At the MACE-MPA-0 (machine-learned potential) level, ordered Sn0.375Si0.625 (Amm2, orthorhombic) shows a mean atomic volume of 25.6 Å³ per atom.

At the GGA-PBE level, Al2GaInO6 (R3, rhombohedral) (biaxially strained by -3% in the (10-10) plane) shows a calculated E_g (direct) of 3.251 eV.

At the DFT-LDA level, Fe3Ni3O8 (Imm2, orthorhombic) (uniaxially strained by -1.6% along [001]) (remark: doubtful) shows a net spin moment of 0.43 Bohr magnetons per atom.

At the r²SCAN level, Fe2SiP (Pmc21) (spins ferromagnetic) (remark: doubtful: it includes the strain energy of another functional's geometry) shows a formation energy from the elements of -0.27 eV/atom.

Experiment gives unstrained CrO3Y (orthorhombic perovskite, Pnma) an ordered moment of 3 μB (for Cr, neutron diffraction). At the GGA-PBEsol level, CrO3Y (Pnma, orthorhombic) (biaxially strained by +2% in the (100) plane) (remark: not the ground state) shows a largest on-site spin moment of 3.000 Bohr magnetons.

At the GGA-PBE level, AgCoCuIr (P3m1, trigonal) (lattice fixed to that of RuIrAgCu) (remark: doubtful) shows a net spin moment of 0.61 Bohr magnetons per atom.

Measurements on GaAs (F-43m) at ambient pressure find a volume of 22.59 Å³/atom (diffraction). At the SevenNet-l3i5 (machine-learned potential) level, wurtzite GaAs (P63mc) (at 0.5 GPa) shows a mean atomic volume of 23.6 Å³ per atom.

At the Stillinger-Weber (force field) level, Cd2SeTe2Zn (P3m1, trigonal) (biaxially strained by -0.75% in the (0001) plane) shows a mean atomic volume of 29.6 Å³ per atom.

At the GGA-PBEsol level, LaO7ScSi2 (C2, monoclinic) shows a formation energy from the elements of -3.27 eV/atom.

According to GGA-PBE, a two-dimensional structure of MgO2Sn (remark: doubtful) has a VBM depth below vacuum of 5.44 eV.

In experiments on unstrained In6Se7 (P21/m), the smallest direct gap is 0.81 eV (20 K, microthermoreflectance). At the HSE06@PBE level, In6Se7 (P21/m, monoclinic) (uniaxially strained by +2% along [100]) (remark: doubtful: the step to a band edge, which was taken from another method's bands, may not hold here) shows a calculated E_g (direct) of 0.642 eV.

According to PBE+D3(BJ), Pt2Se6V (P-3m1, trigonal) has a mass density of 8.426 g/cm^3, a mean NN distance of 2.518 Å, a unit-cell edge length a of 3.680 Å, a unit cell dimension c of 15.37 Å and a mean distance d_avg of the 6 nearest atoms from the V site of 2.546 Å.